MnRh2Lu (Fm-3m) by PET-OMat-S (machine-learned potential) -> average volume per atom 16.3 A^3/atom
Sn2BiTaO6 (Pmm2) by rev-vdW-DF2 -> average volume per atom 16.6 A^3/atom
Ga2PAs (P-4m2), +1% biaxial strain in the (100) plane by PW91 -> average volume per atom 23.0 A^3/atom
In2MnSnTe4 (I-42m), +1.6% isotropic strain within the (001) plane by MACE-MPA-0 (machine-learned potential) -> average volume per atom 33.6 A^3/atom
Ta6CN2 (P312) by DFT-LDA -> average volume per atom 13.1 A^3/atom
MoWN2 (Imm2) by PET-OMat-S (machine-learned potential) -> average volume per atom 10.3 A^3/atom
C16 Zr2Ni, -1.5% isotropic strain within the (100) plane by EAM (force field) -> average volume per atom 17.7 A^3/atom; vs measured: unstrained Zr2Ni (I4/mcm): volume 18.32 Å³/atom (diffraction)
Mn2FeCo (P4/mmm) by optB88-vdW -> average volume per atom 11.3 A^3/atom
Ga3B3N5As (P3m1), P = 1 GPa by rev-vdW-DF2 -> average volume per atom 10.0 A^3/atom
zinc-blende SiGe (F-43m), +1.5% biaxial strain in the (001) plane by DFT (PBE) -> average volume per atom 22.5 A^3/atom
MnFeCo2Ni4 (Pmm2) by PET-OMat-S (machine-learned potential) -> average volume per atom 11.1 A^3/atom
SrVN2 (P2_1/c) by PET-OMat-S (machine-learned potential) -> average volume per atom 15.3 A^3/atom